First-principles data

r²SCAN+SOC gives a neutral Sn vacancy (next to 3 Sc, 6 Sn and 3 Zr) in trigonal Sc$_{3}$ZrSn$_{2}$N$_{2}$ (space group P3m1) (32-atom supercell) an electronic density of states near the Fermi level (within about 0.4 eV) of 0.435 states/eV per atom.

DFT (PBEsol) predicts that rhombohedral SrIrCuZn (space group R3m) has an elastic tensor component C$_{13}$ of 18.89 GPa, an elastic tensor component C$_{33}$ of 104.8 GPa, an elastic tensor component C$_{44}$ of 13.17 GPa, a ν$_{VRH}$ of 0.316, a polycrystalline longitudinal sound velocity of 3.700 km/s and a transverse sound velocity v$_{t}$ of the polycrystalline aggregate of 1.921 km/s.

rSCAN gives Ti6Rh7Al16 (space group Fm-3m) (remark: doubtful: it includes the strain energy of another functional's geometry) a formation energy from the elements of -0.81 eV atom⁻¹.

PET-MAD-S 1.6 (machine-learned potential) predicts that the (101) surface of Sr2Cu (space group I4/mcm) (7.7 Å film) has a γ$_{surf}$ of 0.44 J m⁻².

DFT (PBEsol) gives a slab model of the (001) surface of LaAuIn (roughly 12 angstroms thick, using the ordered phase's crystallographic axes, outermost lanthanum atoms replaced by strontium) an avg. NN distance r$_{NN}$ of 2.904 Å, a vertical distance between the top and bottom atoms of 11.44 Å and a first-neighbor distance from a substitutional site to the film's host atoms of 3.180 Å.

rVV10 predicts that a sheet of AcFBrI (space group R3m) (2 layers) has a hole conductivity effective mass (directional harmonic mean) of 0.709 m0.

HISS gives tetragonal Mg$_{3}$HfNi$_{4}$(110) surface (space group P4/mmm) (6.5 Å thick layer) (remark: doubtful: it includes the strain energy of another functional's geometry) a γ$_{surf}$ of 1.41 J m⁻².

DFT (r2SCAN) predicts that Cd-site In in tetragonal CdF$_{2}$ (space group P4$_{2}$/mnm) (1/8 substitution) has a substitution energy of 0.21 eV.

hybrid DFT (HSE06) predicts that orthorhombic ordered Ba$_{1.5}$Sr$_{0.5}$NiH$_{4}$ (space group Amm2) has a crystallographic density D$_{x}$ of 4.514 g cm⁻³, an avg. NN distance r$_{NN}$ of 2.082 Å, a cell parameter a of 5.609 Å, a unit-cell parameter b of 5.605 Å, a c-axis length of 14.63 Å and a Sr–neighbour distance averaged over the 8 closest atoms of 2.649 Å.

hybrid DFT (HSE06) predicts that Cd-site Cu (site 2 of 2) in orthorhombic BeCd$_{3}$O$_{4}$ (space group Pmn2$_{1}$) (1/12 substitution) has a calculated largest E$_{g}$ near the Fermi energy of 1.895 eV, a calculated occupied-unoccupied gap of 1.895 eV, a net μ$_{spin}$ per cell of 1 μ_B and a largest local magnetic moment (spin contribution) of 0.765 μ_B.

hybrid DFT (HSE06) predicts that a slab model of the (110) surface of Pt$_{3}$Ag$_{7}$ (approximately 9 Å thick, {111} in cubic notation, with mercury replacing the outermost silver) (remark: doubtful) has an electronic density of states near the Fermi level (within about 0.2 eV) of 0.357 states/eV per atom.

rMS-RPBEl gives Pd-site Fe in tetragonal Sc$_{2}$Pd$_{2}$Ag (space group P4/mbm) (1/12 substitution) an electronic density of states near the Fermi level (within about 0.4 eV) of 0.641 states/eV per atom.

PET-OMAD-S+D3(BJ) (machine-learned potential) predicts that monoclinic Ga$_{2}$TeSe$_{4}$ (space group C2/m) has a mean atomic volume of 23.6 Å³ per atom.

HSEsol predicts that the (110) surface of Mn2Fe3Pt2Ni3 (space group P4mm) (7.3 Å film) (remark: not the ground state) has a calculated band gap of 0.00 eV.

DFT (r2SCAN) predicts that monoclinic ordered CdS$_{0.2}$Se$_{0.8}$ (space group C2/m) has a Se–neighbour distance averaged over the 6 closest atoms of 2.840 Å.

rev-vdW-DF2 gives Pt5PdTe6S6 (space group Cm) an electronic density of states near the Fermi level (within about 0.4 eV) of 0.293 states/eV per atom and an excess enthalpy over a mechanical mixture of C2/m Pt$_{5}$PdS$_{12}$ and C2/m Pt$_{5}$PdTe$_{12}$ of 47.95 meV per atom.

GW (G0W0@r²SCAN) predicts that a two-dimensional structure of rhombohedral InNbO$_{3}$ (space group R$\bar{3}$) (1L) has a calculated lowest direct bandgap of 5.103 eV.

r²SCAN+rVV10 predicts that neutral interstitial Br in triclinic CsSnFBr$_{2}$ (space group P$\bar{1}$) (30-atom supercell) has a net μ$_{spin}$ per cell of 1 μ_B and a largest local magnetic moment (spin contribution) of 0.141 μ_B.

DFT (r2SCAN) gives monoclinic Ta$_{5}$Ru (space group C2/m) a minimum interatomic distance of 2.775 Å.

hybrid DFT (HSE06) predicts that Cu2CdGeSSe3 (space group Cm) has a mean atomic volume of 22.5 Å³ per atom.

evGW0@r²SCAN gives O-site P (site 3 of 3) in brownmillerite Ca$_{2}$Al$_{2}$O$_{5}$ (1/20 substitution) (remark: doubtful) a calculated largest E$_{g}$ near the Fermi energy of 2.760 eV.

DFT (PBEsol) predicts that CoIr2Ni3GeSi5 (space group Pmm2) has a formation energy from the elements of -0.48 eV atom⁻¹.

SG4 gives a neutral Cu vacancy in tetragonal TiCuAl (space group I4mm) (27-atom supercell) an electronic density of states near the Fermi level (within about 0.4 eV) of 0.766 states/eV per atom.

DFT (r2SCAN) predicts that LiBa3SrB3N6 (space group R-3m) has a hole conductivity effective mass (directional harmonic mean) of 0.806 m0.

EAM (force field) predicts that tetragonal Au$_{4}$Cu (space group I4/m) (remark: without LO-TO splitting) has an ω$_{max}$(Γ) of 154 cm⁻¹.

Experimentally, Sn6Ru4Ce (I-42m) has a = 6.881, c = 9.752 Å (tetragonal, non-centrosymmetric, single crystal, diffraction). DFT (r2SCAN) gives Sn6Ru4Ce (space group #121) a cell parameter a of 6.882 Å, a c-axis length of 9.796 Å, a crystallographic density D$_{x}$ of 8.996 g cm⁻³, an avg. NN distance r$_{NN}$ of 2.658 Å and a minimum interatomic distance of 2.588 Å.

optB88-vdW predicts that a neutral Se vacancy (site 1 of 6) in monoclinic PdZrMoSe$_{6}$ (space group Cm) (27-atom supercell, elemental reference states) (remark: doubtful: it includes the strain energy of another functional's geometry) has a formation energy of 1.45 eV.

r²SCAN+rVV10 gives Zn substituting for Al (next to 3 P and 1 Sb) in Ga3AlP3Sb (space group P3m1) (1 in 6) (remark: doubtful) a net μ$_{spin}$ per cell of 0.250 μ_B and a largest local magnetic moment (spin contribution) of 0.034 μ_B.

hybrid DFT (HSE06) predicts that a neutral W antisite on the Mo site (next to 3 S and 3 Te) in trigonal WMo$_{2}$S$_{5}$Te (space group P3m1) (36-atom supercell) has a calculated largest E$_{g}$ near the Fermi energy of 0.280 eV and a calculated occupied-unoccupied gap of 0.280 eV.

PBEsol+D3 gives monoclinic NaSbSeS (space group P2/m) (remark: doubtful) a hole conductivity effective mass (directional harmonic mean) of 0.816 m0.

DFT (r2SCAN) predicts that rhombohedral Co$_{3}$Pt$_{3}$Ni(11$\bar{2}$0) surface (space group R3m) (5.3 Å thick layer) has a net spin moment of 1.13 μ_B/atom.

vdW-DF3-opt2 gives In-site Ag in beta-W-type Nb$_{3}$In (1/8 substitution) (remark: doubtful: it includes the strain energy of another functional's geometry) a substitution energy of 0.72 eV.